Computed values

## Y2Si3N4O3 (space group P-421m), (100) surface, 3.8 Å film
LAK results
electron affinity χ: 2.27 eV

## monoclinic TiGe<sub>3</sub>O<sub>8</sub> (space group C2/m), N<sub>O</sub> (site 2 of 3), 4.17% N
PBEsol results
length of lattice vector a: 8.972 Å
b: 5.845 Å
c: 4.483 Å
⟨d<sub>NN</sub>⟩ (dopant site, 3-fold coordination): 1.944 Å
relative change in mean atomic volume: 0.583 %

## fcc Cu, (111) surface plane, 8.2 Å film
PET-MAD-S 1.6 (machine-learned potential) results
specific surface energy: 1.59 J m⁻²
measured: Cu (fcc, Fm-3m): mean surface energy = 1.75 J/m²

## rhombohedral ordered Zr<sub>0.5</sub>Ti<sub>0.5</sub>N (space group R-3m), (11-20) surface plane, 9.3 Å film
LDA results
WF: 3.06 eV

## hexagonal TiSe (space group P6<sub>3</sub>/mmc), (10-10) surface plane, 5.8 Å film
PBEsol results
specific surface energy: 0.84 J m⁻²

## orthorhombic ordered W<sub>0.5</sub>Mo<sub>0.5</sub> (space group Imma)
PBEsol results
volume: 15.5 Å³/atom

## trigonal SiSSe (space group P3m1), 2D sheet, 3 layers
HSE06@PBE results
remark: doubtful
electron affinity χ: 5.54 eV

## trigonal WSTe (space group P3m1), Vac<sub>Te</sub>[0] (site 3 of 4), 36-atom cell
r²SCAN results
remark: doubtful
density of electronic states g(E) within roughly 0.4 eV on either side of the Fermi level: 0.095 states/eV per atom

## rock-salt AgCl (space group Fm-3m), (001) surface plane, 16.9 Å film
r²SCAN results
calculated bandgap energy: 1.53 eV
measured: bulk AgCl (Fm-3m): band gap = 3.0 eV

## GaTe, sheet
HSE06@PBE results
ionization potential (IP): 5.68 eV

## trigonal PbSiC<sub>2</sub> (space group P3m1), Li<sub>i</sub>[0], 36-atom cell
PBEsol results
remark: doubtful
total spin moment m<sub>s</sub> of the cell: 0.174 μB
maximum local spin moment: 0.008 μB

## tetragonal ordered Hf<sub>0.5</sub>Ti<sub>0.5</sub>O<sub>2</sub> (space group I-4m2), Vac<sub>Hf</sub>[0], 30-atom cell
B3LYP results
calculated largest E<sub>g</sub> near the Fermi energy: 2.686 eV
calculated HOMO-LUMO energy gap ΔE<sub>HL</sub>: 1.336 eV
total spin moment m<sub>s</sub> of the cell: 4 μB
maximum local spin moment: 1.234 μB
measured: Hf0.5Ti0.5O2 (orthorhombic, Pbcn): optical gap = 3.42 eV (nanostructure, nanocrystalline sputtered film, allowed indirect transition, optical transmission)

## trigonal Mo<sub>2</sub>ZrO<sub>8</sub> (space group P-3m1), 2D sheet, 2 layers
PBE0@PBE results
calculated bandgap energy: 5.68 eV

## monoclinic Ga<sub>2</sub>O<sub>3</sub>
WC results
calculated minimum direct energy gap: 2.129 eV
measured: smallest direct gap = 4.9 eV (β, ARPES)

## orthorhombic CoFe<sub>2</sub> (space group Fmmm), (010) surface plane, 9.9 Å film
r²SCAN results
density of electronic states g(E) within roughly 0.2 eV on either side of the Fermi level: 0.541 states/eV per atom
spin polarization near E<sub>F</sub>: -47.84 %
maximum local spin moment: 2.952 μB

## monoclinic CoRu<sub>3</sub> (space group C2/m)
LDA results
density of electronic states g(E) within roughly 0.2 eV on either side of the Fermi level: 1.049 states/eV per atom